Computed values

Task: estimate the r2SCAN meta-GGA result for calcium-ferrite-type CaCo2O4.
Answer: volume 9.3 Å³ per atom

Q: What does r2SCAN meta-GGA give for cubic perovskite potassium bismuthate?
A: The volume is 14.8 Å³ per atom.

Task: estimate the r2SCAN meta-GGA result for L12 FeNi3.
Answer: volume 10.8 Å³ per atom
Measurements on FeNi3 (Pm-3m) find a volume of 11.14 Å³/atom (diffraction).

Q: What does HSE06 hybrid DFT give for ordered AgGaTe0.5S1.5 [C2, monoclinic]?
A: The volume is 23.8 Å³ per atom.

Q: What does r2SCAN+rVV10 give for Ba2SbI [R-3m]?
A: The volume is 45.2 Å³ per atom.

Task: estimate the r2SCAN+rVV10 result for La2 N3 Ru1 [Immm, orthorhombic].
Answer: volume 15.4 Å³ per atom

Q: What does r2SCAN meta-GGA give for FeNi6Cu [Fm-3m]?
A: The volume is 10.8 Å³ per atom.

Q: What does r2SCAN meta-GGA give for C2 Li1 Si1 [P-4n2, tetragonal]?
A: The volume is 15.2 Å³ per atom.